Computed values

Formula & Space group & System & observed & Functional & Remark & Result \\
\hline
delta-AuSn & P63/mmc & - & - & MS2 & - & density of states within about 0.2 eV of the Fermi level 0.325 states/eV per atom; mean Fermi velocity 11.62 10⁵ m/s \\
wurtzite zinc sulfide & No. 186 & +2% equibiaxial strain in (10-10) & unstrained ZnS (wurtzite, P63mc): thermal conductivity 27 W/(m K) (in the basal plane); unstrained ZnS (zincblende, F-43m): thermal conductivity 26.4 W/(m K) (273 K, mineral), thermal conductivity 0.264 W/(cm K), or 26.4 W/(m K) (273 K) & r2SCAN meta-GGA & - & mean lattice thermal conductivity at 300 K 29.21 W/(m K); lattice thermal conductivity across the c axis at 300 K 28.51 W/(m K); lattice thermal conductivity along the c axis at 300 K 30.62 W/(m K); mean lattice thermal conductivity at 300 K with a single isotope of each element 31.24 W/(m K) \\
tetragonal Sc3CoPt2 & No. 123 & - & - & TASK & - & theoretical band gap 0.00 eV \\
tetragonal MgTiRu2 & No. 123 & - & - & PBEsol+SOC & - & density of states within about 0.2 eV of the Fermi level 0.971 states/eV per atom; mean Fermi velocity 3.687 10⁵ m/s \\
hexagonal KYO2 & No. 194 & - & - & HSE06 hybrid DFT & - & theoretical band gap 5.71 eV \\
orthorhombic SrAg2SiS4 & No. 23 & at the lattice parameters of BaAg2SiS4 & unstrained SrAg2SiS4 (tetragonal, I-42m): band gap 2.08 eV & AM05 & - & theoretical band gap 0.76 eV \\
Zr2Cu3In2 & R-3m & - & - & r2SCAN meta-GGA & - & density 7.747 g/cm³; mean distance to the nearest neighbour 2.716 Å; lattice constant a 4.462 Å; lattice constant c 22.47 Å; mean distance from the Cu site to its first shell of neighbours 2.905 Å \\
trigonal NaGeAs & No. 156 & - & - & DFT (PBEsol) & - & theoretical band gap 0.27 eV \\
tetragonal Pb2SiO4 (lead orthosilicate) & No. 139 & - & - & r2SCAN meta-GGA & - & hole mass (harmonic mean over directions) 0.817 m_e \\
hexagonal TiZrSnC & No. 186 & at the lattice parameters of ScZrSnC & - & r2SCAN meta-GGA & - & resistivity at 300 K 24.6 μΩ cm \\
triclinic Li2InAlSeS3 & No. 1 & - & - & HSE06 hybrid DFT & - & theoretical band gap 3.77 eV \\
rhombohedral MgSnTe2 & No. 166 & external pressure of 2 GPa & - & DFT (PBEsol) & - & volume 27.5 Å³ per atom \\
tetragonal BaNi2P2 & No. 139 & - & - & vdW-DF3-opt1 & - & volume 18.0 Å³ per atom \\
rhombohedral Y6BiO12 & No. 148 & uniaxial [0001] strain of -2.4%, laterally clamped & - & HSE06 hybrid DFT & - & theoretical band gap 0.00 eV \\
In2GaAlP4 & P3m1 & at 8 GPa & - & GFN1-xTB (tight binding) & without LO-TO splitting & top optical phonon 442 cm⁻¹ \\
cubic LaAlH6 & No. 225 & - & - & PET-MAD-S 1.6 (machine-learned potential) & without LO-TO splitting & top optical phonon 1918 cm⁻¹ \\
tetragonal MoNi2Ga & No. 123 & - & - & DFT (PBEsol) & - & elastic constant C33 265.2 GPa; elastic constant C44 138.2 GPa; Drude plasma energy (mean over directions) 5.773 eV; Drude plasma energy (in the basal plane) 6.078 eV; Drude plasma energy (along c) 5.107 eV; resistivity times mean free path, ρλ (mean over directions) 7.127 10⁻¹⁶ Ω m² \\
monoclinic Rb2SrSnPbSe4 & No. 8 & - & - & DFT (PBEsol) & - & transverse speed of sound in a polycrystal 1.399 km/s; elastic Debye temperature 145.0 K \\
cubic LaCu4In & No. 216 & +2% biaxial strain in (001), no Poisson relaxation & - & r2SCAN meta-GGA & - & lowest optical phonon at the zone centre (negative if imaginary) 92.18 cm⁻¹ \\
LiCu2AsS4 & I-42m & - & - & HSE06 hybrid DFT & - & theoretical band gap 1.95 eV \\
tetragonal Cd2GeO4 (cadmium orthogermanate) & No. 121 & - & - & AM05 & - & theoretical smallest direct gap 1.549 eV \\
Zr2InN MAX phase & - & uniaxial [0001] strain of +1.5%, laterally clamped & - & DFT (PBEsol) & - & density of states within about 0.2 eV of the Fermi level 0.402 states/eV per atom; energy relative to the unstrained cell 2.684 meV/atom; uniaxial stress, positive in tension 3.373 GPa \\
monoclinic CaMgScWO6 & No. 8 & - & - & DFT (PBEsol) & without LO-TO splitting & top optical phonon 780 cm⁻¹ \\
tetragonal CsRbCd2P2 & No. 99 & - & - & MS-PBEl & - & volume 30.4 Å³ per atom \\
tetragonal Ca4AuGa & No. 123 & at the lattice parameters of Sr4AuGa & - & DFT (PBEsol) & - & resistivity at 300 K 33.5 μΩ cm \\
Sc4Sb3As & Pm-3m & - & - & DFT (PBEsol) & - & density 5.496 g/cm³; mean distance to the nearest neighbour 2.861 Å; lattice constant a 5.722 Å; mean distance from Sb to its 6 nearest neighbours 2.861 Å; mean distance from As to its 6 nearest neighbours 2.861 Å \\
monoclinic Sn2Si3Ge3 & No. 6 & ε_[001] = +1%, uniaxial & - & SevenNet-0 (machine-learned potential) & - & volume 25.1 Å³ per atom \\
cubic Ba2AuAs & No. 225 & at the lattice parameters of Ba2AuSb & - & PBEsol+D3(BJ) & without LO-TO splitting & top optical phonon 96 cm⁻¹ \\
cubic GeF4 (germanium tetrafluoride) & No. 217 & external pressure of 6 GPa & GeF4 (I-43m) at ambient pressure: a = 5.485 Å (diffraction), density 3.148 g/cm³ (solid) & HSE06+D3 & - & lattice constant a 4.993 Å; density 3.964 g/cm³; mean distance to the nearest neighbour 1.684 Å; shortest distance from F to its first shell of neighbours 1.684 Å; longest distance from F to its first shell of neighbours 1.684 Å \\
BaSn2O3 & C2/c & +1.5% shear strain between [001] and [010] & - & AM05 & - & theoretical band gap 1.12 eV \\
MnGa4 & Im-3m & +2% biaxial strain in the (001) plane, other dimensions held & - & r2SCAN+rVV10 & - & net moment 0.00 μB per atom \\
tetragonal Ba2ZrGeO6 & No. 123 & - & - & MACE-MPA-0 (machine-learned potential) & - & lowest optical phonon at the zone centre (negative if imaginary) -218.1 cm⁻¹ \\